DFT results

| formula | symmetry | case | method | result | experiment |
|---|---|---|---|---|---|
| SeO2 | P2_12_12_1 | - | mTASK | theoretical direct gap E_g,dir 4.310 eV | - |
| cubic antiperovskite Mg3NSb | - | - | HSE06 | theoretical direct gap E_g,dir 1.561 eV | Mg3NSb (Pm-3m): smallest direct gap = 1.3 eV (film, 295 K, optical absorption onset) |
| Mg2CdZn2Se5 | R3m | in the Mg2CdZn2S5 lattice | DD-RSH-CAM+SOC | theoretical direct gap E_g,dir 3.189 eV | - |
| MgZnSe2 | R3m | (0001)-plane biaxial strain: -1.2% | RS-DDH | theoretical direct gap E_g,dir 2.933 eV | - |
| Zr3S2Se4 | R3 | - | r²SCAN+rVV10 | theoretical direct gap E_g,dir 1.410 eV | - |
| Y2ScGaN4 | R3m | on the lattice of Y2ScInN4 | optB88-vdW | theoretical direct gap E_g,dir 1.501 eV | - |
| Ca6PtO8 | Fm-3m | - | TASK | theoretical direct gap E_g,dir 2.654 eV | - |
| Tl2ZrBr5I | I4mm | - | DD-RSH-CAM | theoretical direct gap E_g,dir 4.463 eV | - |
| HgGa4Sb4S | R3m | - | HSE06 | theoretical direct gap E_g,dir 0.443 eV; hole eff. mass (directional harmonic avg.) 0.084 m_0 | - |
| SiSSe | Ima2 | +2% biaxial strain parallel to (010), zero out-of-plane strain | HSE06+D3 | theoretical direct gap E_g,dir 3.846 eV | - |
| LaIrH6 | R-3m | +2.4% biaxial strain parallel to (11-20), zero out-of-plane strain | vdW-DF-cx | theoretical direct gap E_g,dir 2.840 eV | - |
| Ga3AlP2As2 | Amm2 | - | LDA | theoretical direct gap E_g,dir 1.076 eV | - |
| BaSi6N8O | Imm2 | 9 GPa | HSE06 | theoretical direct gap E_g,dir 5.740 eV | - |
| CsLuSeTe | R3m | - | HSE06 | theoretical direct gap E_g,dir 2.608 eV | - |
| Li2GeSe3 | Imm2 | (001)-plane biaxial strain: +2% | DD-RSH-CAM | theoretical direct gap E_g,dir 2.187 eV | - |
| Cs2TeBr4I2 | I4/mmm | - | DD-r²SCANH | theoretical direct gap E_g,dir 3.454 eV | - |